DFT (PBEsol) run on zircon-type LuVO4 in I41/amd finished: cell volume per atom = 12.7 Å³/atom; vs experimental value: volume = 12.80 Å³/atom (298 K, diffraction)